How well do first-principles methods describe Nb2O2(SO4)3 (Pna21)?

Volume: calculated: r2SCAN meta-GGA 13.54 Å³/atom; r²SCAN+rVV10 13.15 Å³/atom | lab: 13.31 Å³/atom (153 K, diffraction)